Computed values

According to DFT (PBEsol), the MgF2(010) surface (Pbcn) (11.1 Å film) has an ionisation energy of 8.60 eV.
At the DFT (r2SCAN) level, the BaHOBr(010) surface (Pnma) (10.8 Å film) shows an ionisation energy of 5.98 eV.
According to HISS, the (001) face of lisiguangite (BiPtCuS3) (12.5 Å film) has an ionisation energy of 5.91 eV.
According to r²SCAN+rVV10, a sheet of ordered ZrSe1.5Te0.5 (Cc) (1 layer) has an ionisation energy of 5.51 eV.
According to DFT (r2SCAN), the In3P2As(100) surface (Pmn2_1) (6.3 Å film) has an ionisation energy of 5.33 eV.
At the HISS+SOC level, the Al3B2P4As(010) surface (Cm) (3.6 Å film) shows an ionisation energy of 6.31 eV.
At the optB86b-vdW level, the (010) surface of Ca2MgWN4 (Pmn21) (12.8 Å film) shows an ionisation energy of 3.27 eV.
At the EV93 level, the SnSrS2(010) surface (P2_1/m) (4.1 Å film) shows an ionisation energy of 4.08 eV.
At the HSE12s level, the CaLi2I4(110) surface (C2/m) (13.0 Å film) shows an ionisation energy of 7.22 eV.
According to DFT (PBEsol), the NbFeSr2O6(010) surface (P2_1/c) (11.1 Å film) (remark: not the ground state) has an ionisation energy of 4.69 eV.
According to DFT (PBEsol), the (100) surface of Ga4NPAs2 (I-42m) (10.6 Å film) has an ionisation energy of 4.84 eV.
At the DFT (PBEsol) level, the ZrLu2O5(001) surface (Cmcm) (10.7 Å film) shows an ionisation energy of 4.59 eV.
At the hybrid DFT (HSE06) level, the Al2GaInO6(100) surface (C2/c) (8.0 Å film) shows an ionisation energy of 8.41 eV.
According to DFT (PBEsol), the Cd2GeSe4(101) surface (I-42m) (5.2 Å film) has an ionisation energy of 5.89 eV.
At the r²SCAN+D3(BJ) level, a sheet of PtSnHfSe6 (R3) (3 layers) shows an ionisation energy of 6.03 eV.
At the HSE06+D3(BJ) level, a sheet of rhombohedral WS2 (2 layers) (remark: doubtful) shows an ionisation energy of 5.72 eV. Experimentally, WS2 (R3m) has an ionisation energy of 5.74 eV (film, 1 layer).
According to HSE06+D3, a sheet of InSeF (C2/m) (1 layer) has an ionisation energy of 6.74 eV.
According to hybrid DFT (HSE06), the ZnFrI3(010) surface (Cmc2_1) (22.1 Å film) has an ionisation energy of 6.58 eV.
At the DFT (PBEsol) level, the PbFrCO3F(11-20) surface (P-6m2) (10.8 Å film) shows an ionisation energy of 5.39 eV.
According to DFT (r2SCAN), the (001) surface of Ca3TaN3 (Cmcm) (5.1 Å film) has an ionisation energy of 3.27 eV.
According to hybrid DFT (HSE06), the Bi2Sr4O(100) surface (I4mm) (9.9 Å film) has an ionisation energy of 2.92 eV.
According to hybrid DFT (HSE06), the UNa2S3(010) surface (C2/m) (11.9 Å film) has an ionisation energy of 5.33 eV.
According to HISS, the (11-20) surface of CsRbZn2P2 (P-3m1) (10.2 Å film) has an ionisation energy of 3.89 eV.
According to hybrid DFT (HSE06), the K6AsBi(11-20) surface (P-6m2) (11.9 Å film) has an ionisation energy of 2.62 eV.
At the r²SCAN+rVV10 level, the Pb3Se2Te(11-20) surface (P-3m1) (8.8 Å film) shows an ionisation energy of 4.91 eV.
According to mBEEF, a sheet of Re2SSeTe2 (P-1) (2 layers) has an ionisation energy of 5.24 eV.
According to optB88-vdW, the (010) surface of CsSnFBr2 (P21/m) (10.9 Å film) has an ionisation energy of 4.87 eV.
At the DFT (LDA) level, a sheet of TiP2S6 (R3) (1 layer) shows an ionisation energy of 6.36 eV.
At the rVV10 level, a sheet of CuV2F12 (P-1) (2 layers) shows an ionisation energy of 8.27 eV.
At the DFT (LDA) level, the SrSbO2Cl(100) surface (Cmcm) (11.3 Å film) shows an ionisation energy of 6.32 eV.
At the DFT (PBEsol) level, the ZnSeF(100) surface (C2) (10.2 Å film) shows an ionisation energy of 5.76 eV.
At the PBEsol+D3(BJ) level, the ordered Cd0.5Zn0.5Te(110) surface (Pmc2_1) (7.7 Å film) shows an ionisation energy of 5.34 eV.